Calculated properties

With DFT (r2SCAN), we obtain for RbAsF4 in P21 a volume of 18.3 Å³ per atom.
With r2SCAN+rVV10, we obtain for BaCaBiBr in R-3m a volume of 39.1 Å³ per atom.
Calculations on Ag3CeF8 in R-3m with DFT (r2SCAN) yield a volume of 14.3 Å³ per atom.
Calculations on NaRbTe in P4/nmm with r2SCAN+rVV10 yield a volume of 36.6 Å³ per atom.
With r2SCAN+U, we obtain for VP3O9 in P212121 a volume of 11.8 Å³ per atom. Experimentally, VP3O9 (Cc) has a volume of 12.14 Å³/atom (diffraction).
Calculations on FeZnBi2O6 in R3 with r2SCAN+U yield a volume of 12.7 Å³ per atom.
Calculations on Ag2RuLa8 in C2/m with DFT (r2SCAN) yield a volume of 31.5 Å³ per atom.
Calculations on Rb4PdO2 in R-3m with r2SCAN+rVV10 yield a volume of 23.9 Å³ per atom.
Calculations on Cs2CaPuI6 in Fm-3m with r2SCAN+U yield a volume of 49.4 Å³ per atom.
Calculations on SnPtO4 in P2/m with DFT (r2SCAN) yield a volume of 11.5 Å³ per atom.
Calculations on Li5Nb6O18 in P1 with DFT (r2SCAN) yield a volume of 11.0 Å³ per atom.
Calculations on Pt7Sr2BaB2 in R-3m with DFT (r2SCAN) yield a volume of 17.8 Å³ per atom.